PBEsol run on Nb₂AsP [P-6m2] finished: B0 = 186 GPa
PBEsol run on AlBN₂ [P-4m2] finished: B0 = 270 GPa
PBEsol run on BaAlGeH [P3m1], -0.8% uniaxial strain along [0001] finished: B0 = 52 GPa
PBEsol run on cubic BN finished: B0 = 387 GPa [observed: bulk modulus 395 GPa (zinc blende, single crystal, 295 K, x-ray diffraction in diamond anvil cell)]